First-principles data

When Rh₂Si₂Zn (P4/mbm) is calculated with DFT-PBEsol, the volume is 13.5 Å³ per atom.
When TiGeO4 (I-4m2) (-1% biaxial strain in the (001) plane) is calculated with DFT (r2SCAN), the volume is 10.9 Å³ per atom.
When Mo₄Ti (R-3m) is calculated with PET-OMat-S (machine-learned potential), the volume is 15.7 Å³ per atom.
When cubic perovskite Cl₃CsHg is calculated with DFT-PBEsol (remark: doubtful), the volume is 29.4 Å³ per atom. Experiment gives it a volume of 32.20 Å³/atom (diffraction).
When PbCdSn2Sb4 (I-4) is calculated with PET-OMat-S (machine-learned potential), the volume is 39.2 Å³ per atom.
When Ag₃Zn₅ (Cmmm) is calculated with DFT-PBEsol, the volume is 14.9 Å³ per atom.
We ran PET-MAD-S 1.6 (machine-learned potential) on AgPt (Fddd) and found that its volume is 16.2 Å³ per atom.
When CdClF (R-3m) is calculated with SevenNet-0+D3(BJ) (machine-learned potential), the volume is 19.7 Å³ per atom.